[r2SCAN meta-GGA] tetragonal Ba2Sc2Si2O (I4/mmm, no. 139): density = 4.193 g/cm³, mean distance to the nearest neighbour = 2.623 Å, lattice constant a = 4.448 Å, lattice constant c = 17.48 Å, mean distance from the Ba site to its first shell of neighbours = 2.942 Å
[DFT (PBEsol)] Ta5MoN6 (P-62m): bulk modulus = 364 GPa
[r²SCAN+D4] Au3Cu (I4/mmm), +1.2% biaxial strain in the (100) plane: density of states within about 0.2 eV of the Fermi level = 0.258 states/eV per atom, mean Fermi velocity = 11.94 10⁵ m/s, energy relative to the unstrained cell = 0.434 meV/atom, mean in-plane stress, positive in tension = 0.294 GPa
[DFT (PBEsol)] HgCdS2 (Cm) (remark: without LO-TO splitting): highest zone-center phonon frequency = 292 cm-1
[MACE-MPA-0 (machine-learned potential)] Sc2HfInC (P4/mmm): elastic constant C44 = 92.37 GPa, Poisson's ratio (Hill average) = 0.199, longitudinal speed of sound in a polycrystal = 5.655 km/s, transverse speed of sound in a polycrystal = 3.468 km/s, elastic Debye temperature = 430.6 K
[DFT-LDA] monoclinic VNi (P2_1/m, no. 11), uniaxially strained by -1.6% along [010]: volume = 11.0 Å³/atom
[rMS-RPBEl] monoclinic Ca2AlIn3O8 (Pm, no. 6): mean electron effective mass = 0.33 m_e
[SevenNet-0 (machine-learned potential)] tetragonal TiNbCu6 (P4/mmm, no. 123): volume = 13.3 Å³/atom
[DFT-LDA] rhombohedral Na2MnSnCl6 (R3, no. 146), in the Na2MnSnBr6 lattice: net magnetic moment = 0.50 μB/atom
[SCAN] L12 PtPd3: density of states within about 0.2 eV of the Fermi level = 1.780 states/eV per atom, mean Fermi velocity = 2.883 10⁵ m/s
[HSE06 hybrid DFT] IrLiIn2 (Fm-3m), on the lattice of IrRhIn2: density of states within about 0.2 eV of the Fermi level = 0.297 states/eV per atom, mean Fermi velocity = 11.06 10⁵ m/s
[r2SCAN meta-GGA] Zr3In (Pmmm): volume = 22.6 Å³/atom; vs experimental value: Zr3In (Pm-3m): volume 22.18 Å³/atom (diffraction)
[GLLB-SC] cubic BaSrSi (F-43m, no. 216): theoretical band gap = 0.89 eV
[EAM (force field)] tetragonal Ta3W2Co (P4/mmm, no. 123): lowest optical phonon at the zone centre (negative if imaginary) = 77.96 cm⁻¹
[MACE-MPA-0 (machine-learned potential)] tetragonal distrontium silicate (I4/mmm, no. 139): shear modulus (Hill average) = 82.58 GPa, Young's modulus (Hill average) = 204.2 GPa, elastic constant C11 = 207.6 GPa, elastic constant C12 = 86.85 GPa, elastic constant C13 = 88.02 GPa, elastic constant C33 = 221.5 GPa
[r2SCAN meta-GGA] tetragonal SrCdO2 (P4/mmm, no. 123), in the SrCuO2 lattice: density of states within about 0.2 eV of the Fermi level = 0.144 states/eV per atom
[DFT (PBEsol)] cubic Mn2RhIn (F-43m, no. 216), in the Mn2CoIn lattice: density of states within about 0.2 eV of the Fermi level = 1.134 states/eV per atom, mean Fermi velocity = 1.894 10⁵ m/s, spin polarisation near the Fermi level = -58.69 %, largest spin moment on one atom = 3.305 μB
[MACE-MPA-0 (machine-learned potential)] hexagonal Nb4Ag3 (P6/mmm, no. 191): bulk modulus = 135 GPa
[HSEsol] hexagonal SrIrZn (P-6m2, no. 187): volume = 22.3 Å³/atom
[DFT (PBEsol)] orthorhombic HfZr2Rh6Ga3 (Immm, no. 71): volume = 15.2 Å³/atom
[WC] cubic PtCu3 (Pm-3m, no. 221), uniaxially strained by +2% along [110]: density of states within about 0.2 eV of the Fermi level = 0.472 states/eV per atom, mean Fermi velocity = 5.658 10⁵ m/s
[HSE06 hybrid DFT] triclinic In3GaS2Se4 (P1, no. 1): density = 4.673 g/cm³, mean distance to the nearest neighbour = 2.404 Å, lattice constant a = 6.981 Å, lattice constant b = 6.982 Å, lattice constant c = 7.063 Å, mean distance from Ga to its 4 nearest neighbours = 2.403 Å
[r2SCAN meta-GGA] triclinic Sc4Al3GaO12 (P-1, no. 2): mean electron effective mass = 3.49 m_e
[HSE06 hybrid DFT] rhombohedral Li2Hg2PSb (R3m, no. 160), uniaxially strained by -1.5% along [1-100]: density of states within about 0.2 eV of the Fermi level = 0.032 states/eV per atom, energy relative to the unstrained cell = 0.958 meV/atom, uniaxial stress, positive in tension = -0.943 GPa